Calculations on triclinic Hf6O9N2 (P1, no. 1) with GGA-PBE yield a volume per atom of 12.5 Å³ per atom.

Calculations on trigonal PdAs2O6 (palladium(II) metaarsenate) (P-31m, no. 162) with r²SCAN yield a crystal density of 6.15 g/cm3 and a signed distance to the hull of all other phases (positive above) of -22 meV per atom.

Calculations on orthorhombic LiBeSbO4 (Imma, no. 74) with r²SCAN yield an incompressibility of 141 GPa.

Calculations on orthorhombic Y3Pt5Al4Si2 (Immm, no. 71) with r²SCAN yield a volume per atom of 17.3 Å³ per atom.

With GGA-PBE, we obtain for NaYTe2 (R-3m) a volume per atom of 32.2 Å³ per atom.

Calculations on cubic FeIr (Pm-3m, no. 221) with r²SCAN yield a modulus of elasticity in shear of 98 GPa and an elastic modulus of 261 GPa.

With r2SCAN+U, we obtain for orthorhombic WO(PO4) (Pna21, no. 33) a volume per atom of 14.0 Å³ per atom. In the lab, it shows a volume of 13.67 Å³/atom (diffraction).

Calculations on monoclinic PbCdI2Br2 (C2/m, no. 12) with r2SCAN+rVV10 yield a volume per atom of 35.7 Å³ per atom.

Calculations on tetragonal CaCdF4 (I41/amd, no. 141) with r²SCAN yield a crystal density of 4.78 g/cm3, a signed distance to the hull of all other phases (positive above) of 2 meV per atom and an atomization energy per atom of 4.48 eV/atom.

Calculations on monoclinic Cu2GeSe3 (copper germanium selenide) (C2, no. 5) with r²SCAN yield a volume per atom of 21.8 Å³ per atom. In experiments on Cu2GeSe3 (Cc), the volume is 21.48 Å³/atom (293 K, diffraction).

Calculations on trigonal Nb4N3H2 (P-3m1, no. 164) with r²SCAN yield an incompressibility of 274 GPa.

Calculations on cubic Ba2ZnTeO6 (Fm-3m, no. 225) with HSE yield a calculated minimum vertical gap between the valence and conduction bands of 2.62 eV.

With r2SCAN+rVV10, we obtain for tetragonal MnCu2BeAs (P4/nmm, no. 129) a volume per atom of 12.5 Å³ per atom.

Calculations on orthorhombic CaZnGe (Pnma, no. 62) with HSE yield a crystal density of 4.76 g/cm3 and a signed distance to the hull of all other phases (positive above) of 18 meV per atom.

With r²SCAN, we obtain for monoclinic Pt5CrO12 (P2/m, no. 10) a volume per atom of 15.9 Å³ per atom.

Calculations on trigonal NaMnRuBr6 (P312, no. 149) with r2SCAN+U+rVV10 yield a formation energy from the elements of -0.96 eV/atom.

With r²SCAN, we obtain for orthorhombic HfIr2 (Pnma, no. 62) a crystal density of 19.45 g/cm3, a signed distance to the hull of all other phases (positive above) of 64 meV per atom, an atomization energy per atom of 7.72 eV/atom and a density of states at the Fermi level of 0.56 per eV per atom.

Calculations on Ta8CoTe (P4/nmm) with r2SCAN+rVV10 yield a magnetic moment per atom of 0.11 μ_B/atom.

With r²SCAN, we obtain for orthorhombic CeIr2Al5 (Immm, no. 71) a volume per atom of 18.1 Å³ per atom.

Calculations on orthorhombic Pb2GeSe4 (Ama2, no. 40) with HSEsol yield a calculated electronic band gap of 1.74 eV. In experiments on Pb2GeSe4 (I-43d), the band gap is 1.42 eV (optical).

With r²SCAN, we obtain for orthorhombic CsLuMo2O8 (Pccm, no. 49) a crystal density of 5.49 g/cm3, a signed distance to the hull of all other phases (positive above) of -28 meV per atom and an atomization energy per atom of 5.85 eV/atom.

Calculations on cubic MgZr2Tl (Fm-3m, no. 225) with r²SCAN yield a formation energy from the elements of 0.00 eV/atom.

Calculations on NaCuMnS2 (P4/nmm) with r²SCAN yield a volume per atom of 20.1 Å³ per atom.

With r²SCAN, we obtain for cubic U2ON (Fm-3m, no. 225) (without spin polarization) a volume per atom of 13.3 Å³ per atom.

With r²SCAN, we obtain for orthorhombic NaVTeO6 (Ima2, no. 46) a magnetic moment per atom of 0.00 μ_B/atom.

With r²SCAN, we obtain for hexagonal nickel sulphide a calculated electronic band gap of 0.67 eV. In experiments on it, the band gap is 0.15 eV (hexagonal NiAs-type, low-temperature phase, single crystal, optical reflectivity).

With r2SCAN+U, we obtain for Ni7O8 (P4/mmm) a crystal density of 6.31 g/cm3, a signed distance to the hull of all other phases (positive above) of 45 meV per atom and a density of states at the Fermi level of 0.27 per eV per atom.

Calculations on triclinic CsCr2F6 (P-1, no. 2) with r2SCAN+U yield a crystal density of 4.04 g/cm3 and a signed distance to the hull of all other phases (positive above) of -2 meV per atom.

Calculations on monoclinic LiNi4O8 (Cm, no. 8) with r²SCAN yield a max. atomic moment of 0.85 μB, a magnetization of 0.00 T and a ferromagnetic stabilization energy relative to the lowest competing magnetic order of -2 meV per magnetic atom.

With r2SCAN+rVV10, we obtain for rhombohedral RbOsCl6 (R-3, no. 148) a crystal density of 3.92 g/cm3, a signed distance to the hull of all other phases (positive above) of 11 meV per atom and an atomization energy per atom of 3.32 eV/atom.

With r²SCAN, we obtain for cubic PtSbAs (P213, no. 198) a crystal density of 10.61 g/cm3, a signed distance to the hull of all other phases (positive above) of 19 meV per atom and an atomization energy per atom of 4.24 eV/atom.

Calculations on ZnFeCrO4 spinel (Imma, no. 74) with r2SCANh yield a magnetic moment per atom of 0.29 μ_B/atom.